compound & symmetry & system & functional & remark & result & measured \\
\hline
trigonal InY$_2$N$_3$ & No. 164 & at 15 GPa & GGA-PBEsol & - & calculated smallest direct gap 1.839 eV & - \\
hexagonal CrMoTe$_4$ & No. 187 & shear strain of +1.5% between the [11-20] and [1-100] directions & rev-vdW-DF2 & - & density of states within about 0.2 eV of the Fermi level 0.410 states/eV per atom; spin polarisation near the Fermi level 67.39 %; largest spin moment on one atom 2.309 μB; energy relative to the unstrained cell 0.527 meV/atom; shear stress 0.467 GPa & - \\
HfTaMoC3 & C2/c & - & revTPSS & doubtful: it includes the strain energy of another functional's geometry & energy of formation -0.6 eV/atom & - \\
tetragonal MoWGe$_2$Si$_2$ & No. 99 & uniaxially strained by +1% along [110] & vdW-DF-cx & - & density of states within about 0.2 eV of the Fermi level 0.154 states/eV per atom & - \\
rhombohedral GaInSc$_2$S$_6$ & No. 146 & - & MS2 & - & calculated smallest direct gap 1.994 eV & - \\
Gd2TiN3 & Immm & - & SevenNet-0 (machine-learned potential) & - & energy of formation -1.5 eV/atom & - \\
trigonal PtTaS$_2$Se$_2$ & No. 164 & - & GGA-PBE & doubtful: it includes the strain energy of another functional's geometry & energy of formation -0.6 eV/atom & - \\
tetragonal Gd$_2$CuO$_4$ (gadolinium cuprate) & No. 139 & +3% (001) biaxial strain & r²SCAN & - & volume 13 Å³/atom & unstrained Gd2CuO4 (I4/mmm): volume 12.85 Å³/atom (diffraction) \\
K2TaNbO6 & P4/mmm & - & HSE & - & calculated band gap 2.8 eV & KTa0.5Nb0.5O3 (alloy): band gap 3.6 eV \\
orthorhombic SiGe & No. 51 & - & GGA-PBEsol & - & calculated smallest direct gap 0.496 eV & - \\
orthorhombic CuPtGe$_2$ & No. 58 & - & GGA-PBE & - & density of states within about 0.2 eV of the Fermi level 0.331 states/eV per atom & - \\
W3MoSe8 & Pmm2 & - & GFN1-xTB (tight binding) & - & hole mass (harmonic mean over directions) 0.761 m_e & - \\
rhombohedral NbGaCs$_4$Cl$_{12}$ & No. 166 & - & GGA-PBEsol & doubtful & mean electron mass 3.00 m_e & - \\
Ta3Mo & P2/m & - & GGA-PBEsol & - & volume 17 Å³/atom & - \\
cubic BiLiMg & No. 216 & - & GGA-PBEsol & - & density of states within about 0.2 eV of the Fermi level 0.247 states/eV per atom; shear modulus (Hill average) 16.75 GPa; Young's modulus (Hill average) 43.60 GPa; elastic constant C11 49.51 GPa; elastic constant C12 30.29 GPa; elastic constant C44 24.28 GPa & - \\
cubic TiCa$_6$O$_8$ & No. 225 & - & SevenNet-0 (machine-learned potential) & - & shear modulus (Hill average) 61.57 GPa; Young's modulus (Hill average) 153.7 GPa; elastic constant C11 180.1 GPa; elastic constant C12 62.75 GPa; elastic constant C44 63.58 GPa; Poisson's ratio (Hill average) 0.248 & - \\
wurtzite InN & P63mc & - & GFN1-xTB (tight binding) & - & shear modulus (Hill average) 28.55 GPa; Young's modulus (Hill average) 76.20 GPa; elastic constant C11 118.8 GPa; elastic constant C12 56.96 GPa; elastic constant C13 52.32 GPa; elastic constant C33 130.8 GPa & C12 104 GPa (wurtzite, 300 K); InN (P63mc): C11 225 GPa (film, grazing-incidence inelastic x-ray scattering), C13 108 GPa (film, grazing-incidence inelastic x-ray scattering), C33 265 GPa (film, grazing-incidence inelastic x-ray scattering) \\
tetragonal WN (tungsten mononitride) & No. 139 & +1.2% (001) biaxial strain & GGA-PBE & - & lattice constant a 2.868 Å; lattice constant c 12.05 Å; density 13.26 g/cm³; mean distance to the nearest neighbour 2.106 Å; shortest distance from W to its first shell of neighbours 2.106 Å; longest distance from W to its first shell of neighbours 2.106 Å & unstrained WN (phase not stated): density 15940 kg/m³ \\
TiNb2N3 & I4/mmm & +1% uniaxial strain along [110] & PET-OMat-S (machine-learned potential) & - & energy relative to the unstrained cell 1.799 meV/atom; uniaxial stress, positive in tension 5.210 GPa & - \\
NaFeO2 & R-3m & spins alternating (11-20) planes & rev-vdW-DF2 & - & largest spin moment on one atom 0.987 μB & NaFeO2 (β, Pna21): ordered moment 4.2 μB (for Fe, 290 K) \\
monoclinic Sc$_4$Y$_3$N$_7$ & No. 12 & ordered C2/m structure with 48% unlike-atom pairs & LAK & doubtful: it includes the strain energy of another functional's geometry & energy of formation -2.0 eV/atom & - \\
cubic AlN (aluminum nitride) & No. 216 & - & GGA-PBEsol & - & shear modulus (Hill average) 118.8 GPa; Young's modulus (Hill average) 297.6 GPa; elastic constant C11 286.2 GPa; elastic constant C12 157.5 GPa; elastic constant C44 178.9 GPa & AlN (P63mc): shear modulus 127 GPa (ceramic), Young's modulus 320 GPa (ceramic, 170 W/m/K grade substrate) \\
tetragonal In$_2$Ti$_3$Zr$_3$C$_2$ & No. 115 & (001)-plane biaxial strain: +2.25%, cell clamped out of plane & GGA-PBE & - & mean distance to the nearest neighbour 2.399 Å; shortest distance from Zr to its first shell of neighbours 2.262 Å; longest distance from Zr to its first shell of neighbours 2.282 Å & - \\
tetragonal WSnTe$_8$ & No. 89 & - & PET-OMat-S (machine-learned potential) & - & elastic constant C44 1.93 GPa & - \\